DFT results

compound  space group  case  functional  remark  result  expt.
3R-MoSSe  R3m  -0.75% biaxial strain in the (0001) plane  GW (G₀W₀@HSE06)  -  calculated minimum direct band gap 2.259 eV  -
BaHfN2O8  C2/m  -  GW (G₀W₀@HSE06)  -  calculated minimum direct band gap 6.386 eV  -
Ga2In2S3Se  P3m1  at 3 GPa  HISS  -  calculated minimum direct band gap 2.318 eV  -
Ga4P3As  P3m1  -  HISS  -  calculated minimum direct band gap 2.163 eV  -
Pb2SSeTe2Zn2  Pm  -  HSE06 hybrid DFT  -  calculated minimum direct band gap 1.651 eV  -
M-type LuTaO4  C2/c  -  r2SCAN50+SOC  -  calculated minimum direct band gap 9.319 eV  -
Se2Sr  C2/c  -  M11-L  -  calculated minimum direct band gap 1.361 eV  -
Mg3ZnO4  P-6m2  -  BEEF-vdW  -  calculated minimum direct band gap 2.748 eV  -
CsCd4P3  P4/mmm  -  TASK  -  calculated minimum direct band gap 1.082 eV  -
ordered ZnS0.5Se0.5  P3m1  +1% biaxial strain in the (0001) plane, other dimensions held  DD-RSH-CAM  -  calculated minimum direct band gap 3.079 eV  -
YInS2  R-3m  -  r2SCAN0  -  calculated minimum direct band gap 3.666 eV  -
As3Ga7P2Sb2  R3m  -  HISS  -  calculated minimum direct band gap 0.598 eV  -
Cs2Se4TlV  I-42m  -2.25% uniaxial strain along [110]  r2SCANh  -  calculated minimum direct band gap 2.507 eV; ΔE vs. the undeformed cell 0.145 meV per atom; longitudinal stress in uniaxial tension (+) or compression (−) -0.056 GPa  -
TaGaSeCl4  C2  -  DFT-LDA  -  calculated minimum direct band gap 1.827 eV  -
AlCdSbSe  R3m  -  HSE06 hybrid DFT  -  calculated minimum direct band gap 1.230 eV  -
RbRhTe2  P-3m1  -  DFT (PBEsol)  -  calculated minimum direct band gap 0.865 eV  -
GaLiTe2  P3m1  on the lattice of LiAlTe2  HSE06 hybrid DFT  -  calculated minimum direct band gap 0.996 eV  unstrained GaLiTe2 (chalcopyrite, I-42d): band gap = 2.41 eV (single crystal, 298 K)
S3Sc2  R-3  at 2 GPa  DD-RSH-CAM  -  calculated minimum direct band gap 3.193 eV  S3Sc2 (Fddd) at ambient pressure: band gap = 2.8 eV
GaInN4Sc2  P3m1  +1.6% uniaxial strain along [0001], other dimensions held  rSCAN  -  calculated minimum direct band gap 1.662 eV  -
O4SiW  I41md  on the lattice of RuWO4  HSE06 hybrid DFT  doubtful  calculated minimum direct band gap 0.849 eV  -
Al6HfRu3Ti2  Imm2  -  HSE06 hybrid DFT  -  calculated minimum direct band gap 0.718 eV  -
CdMg2S2Se  R3m  -  HISS  -  calculated minimum direct band gap 3.026 eV  -
AlHO3Sr2  I4mm  -3% biaxial strain in the (110) plane  DFT (PBEsol)  -  calculated minimum direct band gap 4.487 eV  -
ordered Cd0.5Zn0.5Se  R3m  -1% biaxial strain in the (0001) plane  DD-RSH-CAM  -  calculated minimum direct band gap 1.929 eV  unstrained Cd0.5Zn0.5Se (alloy, F-43m): band gap = 2.1 eV (experimental value quoted from Adachi's 2009 compilation)
AlH3K3Sb3Sc2  R3  on the lattice of Rb3Sc2AlSb3H3  HISS+SOC  -  calculated minimum direct band gap 2.367 eV  -
anatase O2Ti  I41/amd  +1.6% uniaxial strain along [001], other dimensions held  DD-RSH-CAM  -  calculated minimum direct band gap 5.026 eV  unstrained O2Ti (anatase, I41/amd): smallest direct gap = 3.5 eV
BrS2Sb2ScSe2  C2/m  -1% uniaxial strain along [010]  r2SCAN+D3(BJ)  -  calculated minimum direct band gap 1.677 eV  -
Cu4TiTe4  I-42m  +0.75% uniaxial strain along [110]  HISS+SOC  -  calculated minimum direct band gap 1.883 eV  -
YC3O6H3  R3m  -  DD-RSH-CAM  -  calculated minimum direct band gap 8.369 eV  -
W2OF8  C2/m  +3.6% biaxial strain in the (001) plane, other dimensions held  HISS  -  calculated minimum direct band gap 1.755 eV  -
Sr2TeCl2  P-3m1  -  HSE06 hybrid DFT  -  calculated minimum direct band gap 4.119 eV  -
GaIn3N7Sc3  R3m  +0.5% biaxial strain in the (0001) plane  HSE03  -  calculated minimum direct band gap 1.850 eV  -